Computed values

1. Na2NiCrF7 (Imma), -0.5% biaxial strain in the (001) plane: SevenNet-l3i5+D3(BJ) (machine-learned potential) atomic volume 13 Å3/atom; vs observed: unstrained Na2NiCrF7 (Imma): volume 12.37 Å³/atom (diffraction)
2. C3SiTaV (No. 156), [1-100] axis strained uniaxially by +0.5%: DFT (PBEsol) atomic volume 12 Å3/atom
3. Ru2Cu7Al3 (I-4m2), +2% biaxial strain in the (001) plane: DFT (PBEsol) atomic volume 12 Å3/atom
4. Fe2Ge3Nb2Sc2Si (No. 8), +1.5% (100) biaxial strain: HSE06 hybrid DFT atomic volume 16 Å3/atom
5. Ag3NbZn2 (No. 123): r2SCAN meta-GGA atomic volume 16 Å3/atom
6. palladium monotelluride (No. 225): r2SCAN+rVV10 atomic volume 21 Å3/atom; vs observed: PdTe (P63/mmc): volume 21.17 Å³/atom (diffraction)
7. LaY3Ge2Mo2O16 (C2): MACE-MPA-0 (machine-learned potential) atomic volume 13 Å3/atom
8. Mn2P2Sc (No. 139): DFT (PBEsol) atomic volume 13 Å3/atom
9. BaO2Sr (No. 187): DFT (PBEsol) atomic volume 18 Å3/atom
10. Ni2PtSi4 (No. 166): DFT (PBEsol) atomic volume 14 Å3/atom
11. orthorhombic Bi2Se3 (Pnma), -1.5% biaxial strain in the (001) plane: MACE-MPA-0 (machine-learned potential) atomic volume 30 Å3/atom; vs observed: unstrained Bi2Se3 (Pnma): volume 28.11 Å³/atom (diffraction)
12. HNaTe (No. 11): DFT-LDA atomic volume 22 Å3/atom
13. Ta11W (No. 65), +4.5% (001) biaxial strain: r2SCAN meta-GGA atomic volume 18 Å3/atom
14. B2AsN (R3m): DFT-LDA atomic volume 9 Å3/atom
15. PdPt3Ta6Zr6 (No. 146): DFT (PBEsol) atomic volume 18 Å3/atom
16. PtS8Sn2Ta (No. 10): rev-vdW-DF2 atomic volume 21 Å3/atom